trigonal ZnHg5STe5 (P3m1, no. 156)
functional: HSE
V/N: 32.7 Å³/atom

tetragonal PdRuHf2P2 (P-4m2, no. 115)
functional: MS1
V/N: 17.5 Å³/atom

monoclinic NbMgSr2O6 (C2/m, no. 12), under biaxial strain of +1.5% in the (001) plane
functional: PET-OMat-S (machine-learned potential)
V/N: 13.5 Å³/atom

hexagonal In2Lu (P6/mmm, no. 191)
functional: SevenNet-l3i5 (machine-learned potential)
V/N: 24.6 Å³/atom

trigonal VTiZr2S8 (P-3m1, no. 164), at a pressure of 4 GPa
functional: LDA
V/N: 17.4 Å³/atom

KO4Cl (P42/nmc)
functional: MACE-MPA-0 (machine-learned potential)
V/N: 17.2 Å³/atom
experiment: KO4Cl (Pnma): volume 14.80 Å³/atom (120 K, diffraction)

orthorhombic S (Pnnm, no. 58)
functional: r2SCAN+D3(BJ)
V/N: 25.5 Å³/atom
experiment: volume 26.05 Å³/atom (diffraction)

cubic TbKCs2Cl6 (Fm-3m, no. 225)
functional: PET-OMat-S (machine-learned potential)
V/N: 36.6 Å³/atom

LaCo2B2 (I4/mmm)
functional: PET-OMat-S (machine-learned potential)
V/N: 13.2 Å³/atom

orthorhombic AlGa4InAs6 (Pmm2, no. 25)
functional: GFN1-xTB (tight binding)
V/N: 23.8 Å³/atom

triclinic C4H4BI3N2 (P-1, no. 2)
functional: r2SCAN+rVV10
V/N: 16.9 Å³/atom

orthorhombic PtTaSi (Pnma, no. 62)
functional: MS-B86bl
V/N: 15.0 Å³/atom

orthorhombic TiMg2O4 (Imma, no. 74), under biaxial strain of -2.4% in the (010) plane
functional: r²SCAN
V/N: 10.3 Å³/atom

tetragonal Cd2CuV (P4/mmm, no. 123)
functional: MACE-MPA-0 (machine-learned potential)
V/N: 17.3 Å³/atom

tetragonal Zn2PdAgTi8 (I4/mmm, no. 139)
functional: PET-MAD-S 1.6 (machine-learned potential)
remark: doubtful: it relaxed to a cell whose proportions differ from the given one's by over 8%
V/N: 16.4 Å³/atom

FeBr2 (C2/m)
functional: rVV10
remark: not the ground state
V/N: 25.1 Å³/atom
experiment: FeBr2 (P-3m1): volume 25.63 Å³/atom (293 K, diffraction)

La4SeS3O4 (Cm), at 2 GPa
functional: GGA-PBEsol
V/N: 18.8 Å³/atom

hexagonal Ti2GeN (P63/mmc, no. 194)
functional: GGA-PBEsol
V/N: 12.5 Å³/atom

orthorhombic LiAu9 (Pmmm, no. 47)
functional: optPBE-vdW
V/N: 17.9 Å³/atom

orthorhombic Hg4CdS2Se3 (Imm2, no. 44)
functional: HSE
V/N: 27.9 Å³/atom

Hg2MgTe3 (I4/mmm)
functional: r2SCAN+D3(BJ)
V/N: 27.3 Å³/atom

cubic PdRhTi6 (Pm-3, no. 200)
functional: HSE
V/N: 15.7 Å³/atom

tetragonal Al2Ga2InP5 (I-4m2, no. 119), under biaxial strain of -1.5% in the (001) plane
functional: GFN1-xTB (tight binding)
V/N: 22.3 Å³/atom

Sc3Au2Zn2Sn2 (Cm)
functional: vdW-DF3-opt2
V/N: 19.5 Å³/atom

rock-salt LaN, at a pressure of 9 GPa
functional: MACE-MPA-0 (machine-learned potential)
V/N: 17.5 Å³/atom
experiment: LaN (Fm-3m) at ambient pressure: volume 18.30 Å³/atom (diffraction)

rhombohedral WTa3S6 (R3, no. 146)
functional: GGA-PBEsol
V/N: 17.1 Å³/atom

hexagonal Fe3Cr (P63/mmc, no. 194)
functional: MACE-MPA-0 (machine-learned potential)
V/N: 10.9 Å³/atom

orthorhombic Ca4N2Se (Cmcm, no. 63)
functional: r²SCAN
V/N: 19.8 Å³/atom

CdAs2 (I4122), +2% biaxial strain in the (110) plane
functional: WC
V/N: 25.6 Å³/atom

VMoSi (Pnma)
functional: PET-OMat-S (machine-learned potential)
V/N: 14.4 Å³/atom

monoclinic Al2Ga3N2P3 (Cm, no. 8)
functional: SevenNet-0 (machine-learned potential)
V/N: 17.0 Å³/atom

Li2Sn3GeTe6 (C2/m)
functional: r²SCAN
V/N: 28.1 Å³/atom